Computed values

cubic magnesium scandium sulfide [No. 227]; PBE0; theoretical bandgap 3.32 eV; vs lab value: band gap = 3.0 eV (powder, 300 K, optical)
orthorhombic HfNi2Ru4Zn [No. 38]; r2SCAN+rVV10; theoretical bandgap 0.00 eV
monoclinic AsBe2Ge2P3 [No. 5]; HSE12s; theoretical bandgap 1.49 eV
orthorhombic AsSeSn [No. 52]; r2SCAN+rVV10; theoretical bandgap 1.46 eV
CaGeTe2 [Fd-3m]; PBEsol; theoretical bandgap 1.69 eV
trigonal SeTeZr [No. 156], (0001) plane strained biaxially by -1.2%; HSE06; theoretical bandgap 0.00 eV
orthorhombic AlB2Fe2 [No. 65], +2.4% axial strain in the [100] direction; r²SCAN; theoretical bandgap 0.00 eV; vs lab value: unstrained AlB2Fe2 (Cmmm): band gap = 0 eV (metallic, no gap)
MgPbP2 [I-42d], +0.8% uniaxial strain along [001]; r2SCANh; theoretical bandgap 1.24 eV
beta-cobalt aluminide; LDA+SOC; theoretical bandgap 0.00 eV; vs lab value: band gap = 0 eV (metallic, no gap)
monoclinic AlCu4Li [No. 12], +1% axial strain in the [001] direction; HSE06; theoretical bandgap 0.00 eV
hexagonal AlC2Nb2Ti [No. 194], at the lattice parameters of HfNb2AlC2; PBEsol; theoretical bandgap 0.00 eV
tetragonal BrCl5Cs2Mn [No. 107], 120-degree spiral spin configuration; HSE06; theoretical bandgap 2.07 eV
BaSrLa2N2O2 [R3m], R3m order with 10% unlike pairs; optB88-vdW; theoretical bandgap 0.57 eV
orthorhombic GaSe3Y [No. 62]; r²SCAN; theoretical bandgap 1.01 eV
monoclinic C6H4BrNO [No. 4]; TASK; theoretical bandgap 1.23 eV
hexagonal GaInO3 [No. 194], [1-100], [0001] shear strain component = +2.25%; LDA (VWN); theoretical bandgap 1.50 eV; vs lab value: unstrained GaInO3 (β-Ga2O3 type, C2/m): band gap = 3.3 eV (approximate)
HfTiAsP [P63mc]; HSEsol; theoretical bandgap 0.00 eV
orthorhombic Nb11V [No. 65]; HSE06; theoretical bandgap 0.00 eV
tetragonal FeMo2Pt9 [No. 123], at the lattice parameters of Cr2FePt9; PBEsol+DMFT; theoretical bandgap 0.00 eV
hexagonal CoGeTi [No. 189], at 5 GPa; PBEsol+DMFT; theoretical bandgap 0.00 eV
CsRb2ReO4 [I-4]; HSE06; theoretical bandgap 3.21 eV
trigonal Mo2S4Te2Zr [No. 164]; r2SCAN+rVV10; theoretical bandgap 0.00 eV
tetragonal Cu2GaTe4Zn [No. 82]; HSEsol; theoretical bandgap 0.00 eV
orthorhombic Ba3I2Si [No. 71]; r2SCAN+D3(BJ); theoretical bandgap 0.00 eV